formula  space group  theory  result  experiment
CrB-type NbB  -  DFT-r2SCAN  lattice constant a 3.298 Å; lattice constant b 8.748 Å; lattice constant c 3.166 Å  a = 3.298, b = 8.724, c = 3.166 Å (diffraction, on the paper's own axes)
Al2Ir3Y  P6/mmm, #191  DFT-r2SCAN  lattice constant a 5.525 Å; lattice constant c 3.825 Å; density 11.82 g/cm³; mean distance to the nearest neighbour 2.607 Å; mean distance from Al to its 6 nearest neighbours 2.490 Å  -